W2MnRu (space group Fm-3m) by LDA -> ΔH_f 0.29 eV atom⁻¹
WSrCa₂O₆ (space group C2/m, #12) by HSE06 (remark: without LO-TO splitting) -> highest optical phonon frequency at Γ 826 1/cm
PtLaZn (space group P4/nmm, #129) by r²SCAN+SOC -> ΔH_f -0.89 eV atom⁻¹
Ga₃SbN₃As (space group P3m1, #156) by MACE-MPA-0 (machine-learned potential) -> second-order elastic constant C44 7.86 GPa, isotropic Poisson ratio (VRH) 0.335
ScLiC (space group F4̄3m, #216), ε_[111] = -2%, uniaxial by GGA-PBEsol -> softest optical mode frequency at q = 0 (negative if unstable) 467.0 1/cm
Sr2PdTeO6 (space group C2/m) by LDA -> volume 13.3 Å^3/atom
Sb3Ga2N4As (space group R3m), on the lattice of In3Ga2N4As by HSE12s -> calculated band gap 0.00 eV
AlInBeTe₂Se₂ (space group C2, #5) by GGA-PBEsol -> volume 26.8 Å^3/atom
Sc4FeRu3 (space group Im-3m) by r²SCAN -> magnetization M 0.29 Bohr magnetons per atom
RhNaSe₂ (space group P3̄m1, #164) by r²SCAN -> ΔH_f -0.86 eV atom⁻¹
Ta₄Zr₄Se₃S (space group I4mm, #107) by r²SCAN+D3(BJ) -> near-Fermi-level density of states (DOS, window half-width ≈ 0.4 eV) 0.482 states/eV per atom
Nb5Ru (space group P4/mmm) by GGA-PBEsol (remark: without LO-TO splitting) -> highest optical phonon frequency at Γ 251 1/cm
Ta2PtAl3 (space group P3m1) by SevenNet-0 (machine-learned potential) (remark: doubtful: it relaxed to a cell whose proportions differ from the given one's by over 8%) -> G_VRH 9.17 GPa, Young's modulus E in the Hill approximation 26.93 GPa, second-order elastic constant C11 139.1 GPa, second-order elastic constant C12 134.8 GPa, second-order elastic constant C13 131.8 GPa, second-order elastic constant C33 239.2 GPa
LiSi₂As₃ (space group Imm2, #44) by r²SCAN -> softest optical mode frequency at q = 0 (negative if unstable) 61.85 1/cm
Al4PAs3 (space group P-4m2) by GFN1-xTB (tight binding) -> softest optical mode frequency at q = 0 (negative if unstable) 54.73 1/cm
PtSnS₂Se₂ (space group P3̄m1, #164), biaxial ε_∥ = -1%, (0001) plane by rVV10 -> volume 22.7 Å^3/atom
B3 magnesium telluride by HSE06 -> calculated band gap 3.25 eV; vs experimental value: band gap = 3.6 eV
digallium trisulfide (space group Imm2, #44) by AM05 -> volume 21.9 Å^3/atom; vs experimental value: Ga2S3 (Cc): volume = 21.34 Å³/atom (294 K, diffraction)
Ni₃Ti₂ZrSi₃ (space group P3m1, #156) by LDA (remark: doubtful: it includes the strain energy of another functional's geometry) -> ΔH_f -0.85 eV atom⁻¹
HgCa₂F₆ (space group Immm, #71) by GGA-PBEsol -> softest optical mode frequency at q = 0 (negative if unstable) 94.16 1/cm, mean electronic dielectric constant ε_∞ 2.728, orientationally averaged refractive index in the long-wavelength limit 1.652
Ga4P3Bi (space group R3m) by PET-OMAD-S (machine-learned potential) -> ΔH_f -0.21 eV atom⁻¹
Al₃In₂As₂Sb₃ (space group Imm2, #44) by r²SCAN -> volume 28.9 Å^3/atom
rutile germanium(IV) oxide (space group P4₂/mnm, #136), shear strain of +1.8% between the [001] and [100] directions by HSE06 -> calculated band gap 3.82 eV; vs experimental value: unstrained GeO2 (rutile, P42/mnm): band gap = 4.68 eV (10 K, optical absorption)
TiZn₂GeO₆ (space group R3, #146) by HSE06 -> calculated band gap 4.39 eV
Ta₄Ti (space group R3̄m, #166), biaxial ε_∥ = -1.2%, (0001) plane by HISS -> near-Fermi-level density of states (DOS, window half-width ≈ 0.2 eV) 0.913 states/eV per atom, strain energy 5.933 meV atom⁻¹, half-trace of the in-plane stress tensor (compression negative) -4.895 GPa
layered perovskite Ta₂SrK₂O₇ by r²SCAN+D3(BJ) -> static relative permittivity 38.6
Al₄Ir (space group R3̄m, #166) by GGA-PBEsol -> softest optical mode frequency at q = 0 (negative if unstable) 87.36 1/cm
Ni₅Ta (space group F4̄3m, #216) by HSE06 (remark: without LO-TO splitting) -> highest optical phonon frequency at Γ 457 1/cm
ZrTlLiF₆ (space group P312, #149) by PET-OMat-S (machine-learned potential) -> second-order elastic constant C44 9.96 GPa, isotropic Poisson ratio (VRH) 0.324, longitudinal wave velocity of the polycrystalline aggregate 2.971 km/s, shear sound speed (polycrystalline) 1.514 km/s, Debye temperature derived from elastic moduli 193.0 K
Ag₅Zr (space group P4/mmm, #123) by PET-OMat-S (machine-learned potential) -> bulk elastic modulus 87 GPa
Pb₅SSe₃Te (space group I4mm, #107), ε_[001] = -1.5%, uniaxial by GGA-PBEsol (remark: without LO-TO splitting) -> highest optical phonon frequency at Γ 193 1/cm
LuScO3 (space group P21/m) by GGA-PBEsol -> volume 11.8 Å^3/atom